DFT results

When trigonal ordered W0.5Mo0.5S0.5Se1.5 [P3m1] is calculated with vdW-DF2, the theoretical width of the largest electronic gap close to E_F is 0.748 eV and the theoretical HOMO-LUMO gap is 0.748 eV.

We ran PBEsol on 6H-CdI2 [P-3m1] (remark: doubtful: it includes the strain energy of another functional's geometry) and found that its formation energy from the elements is -0.76 eV/atom. Experiment gives CdI2 (hexagonal) a formation enthalpy of -204.2 kJ/mol (298 K).

We ran PBE on the tetragonal ordered Cd0.2Hg0.8Te (100) surface [I-4m2] (7.1 Å film) and found that its theoretical band gap is 0.75 eV. Experimentally, bulk Cd0.2Hg0.8Te (alloy, F-43m) has a band gap of 0.15 eV (295 K, standard empirical value).

When La2GaAlO6 [R-3] is calculated with LDA, the lowest zone-centre optic mode frequency (negative when imaginary) is 29.42 cm⁻¹, the orientationally averaged electronic relative permittivity ε_r,∞ is 4.726, the direction-averaged n(0) is 2.174 and the birefringence Δn (n_e − n_o) is -0.039.

When the orthorhombic FeCoNi2B2 (110) surface [Fmm2] (3.6 Å film) is calculated with LDA, the WF is 4.55 eV.

When a neutral Sn-on-Hf antisite in HfSnO4 [Cmmm] (24-atom cell, from the pure elements) is calculated with PBEsol (remark: doubtful: it includes the strain energy of another functional's geometry), the formation energy is 5.74 eV.

We ran r2SCAN on the orthorhombic In3AsSb2 (010) surface [Imm2] (6.9 Å film) and found that its theoretical band gap is 0.58 eV.

When vacancy-ordered double perovskite Cs2SnCl6 [Fm-3m] is calculated with PET-OMat-S (machine-learned potential), the volume per atom is 34.6 Å³ per atom. Experimentally, Cs2SnCl6 (Fm-3m) has a volume of 30.77 Å³/atom (diffraction).

When a neutral C interstitial in Hf5C4N [R-3m] (30-atom cell) is calculated with r2SCAN, the maximum host-atom displacement is 0.608 angstrom.

We ran PBEsol on a neutral vacancy on the gallium sublattice (VGa) (site 2 of 3) in trigonal Ga3Al3P2As4 [P3m1] (36-atom cell) and found that its mean outward relaxation of the nearest neighbours around the defect is -0.310 angstrom and its maximum host-atom displacement is 0.316 angstrom.

When a sheet of CrPS4 [C2/m] (1 layer) is calculated with LDA, the maximum atom-resolved spin moment is 2.897 μB.

We ran PET-OMat-S (machine-learned potential) on hexagonal Mg3La3Tl2Ga [P-6] and found that its compression modulus is 46 GPa.

When the orthorhombic Ga (010) surface [Cmce] (7.6 Å film) is calculated with PBEsol (remark: doubtful), the DOS within ~0.2 eV of E_F is 0.403 states/eV per atom.

When trigonal SnSi5C6 [P3m1] is calculated with PBEsol, the theoretical width of the largest electronic gap close to E_F is 0.676 eV and the theoretical HOMO-LUMO gap is 0.676 eV.

We ran PBE on a neutral vacancy on the tantalum sublattice (VTa) (6-fold site) in trigonal TaMoN2 [P3] (36-atom cell, from the pure elements) (remark: doubtful: it includes the strain energy of another functional's geometry) and found that its formation energy is 0.87 eV.

We ran r2SCAN on orthorhombic ordered Sn0.5Si0.25Ge0.25O2 [Pmmm] (remark: doubtful: it includes the strain energy of another functional's geometry) and found that its E_mix (ref. SnGeO4 and SnSiO4, both Pmmm) is -2.608 meV/atom.

We ran PBE on an aluminum-on-silicon substitution (AlSi) in hexagonal ordered Ge1.5Si1.5N4 [P-6] (1 in 6) (remark: doubtful: the moment doesn't fit the electron count, so bands are partly filled on this k-mesh) and found that its theoretical width of the largest electronic gap close to E_F is 3.150 eV and its theoretical HOMO-LUMO gap is 0.000 eV.

We ran r2SCAN+D3(BJ) on rhombohedral In2S3 [R-3m] and found that its unit-cell edge length a is 3.800 angstrom, its lattice parameter c is 26.86 angstrom, its density is 4.832 g/cm³, its avg. NN distance r_NN is 2.572 angstrom and its mean interlayer distance is 8.952 angstrom. Experimentally, In2S3 (I41/amd) has a density of 4.63 g/cm³.

We ran r2SCAN on the tetragonal TiNbCu2 (110) surface [P4mm] (6.6 Å film) and found that its E_surf is 2.10 J/m².

We ran PBEsol on monoclinic ordered Sn0.125Si0.375Ge0.5 [Cm] and found that its volume per atom is 23.1 Å³ per atom.

When orthorhombic Zr2ScRu3P3 [Amm2] is calculated with MACE-MPA-0 (machine-learned potential), the compression modulus is 221 GPa.

When a neutral platinum interstitial (Pt_i) in rhombohedral KPt2S3 [R-3m] (24-atom cell, from the pure elements) is calculated with revTPSS (remark: doubtful: it includes the strain energy of another functional's geometry), the formation energy is 1.47 eV.

We ran PBE+D3(BJ) on monoclinic ordered Mo0.25W0.75Te2 [Pm] and found that its DOS within ~0.4 eV of E_F is 0.316 states/eV per atom.

We ran PBE on the (010) surface of BaH2 [Pnma] (8.2 Å film) and found that its conduction band minimum below the vacuum level is 1.02 eV.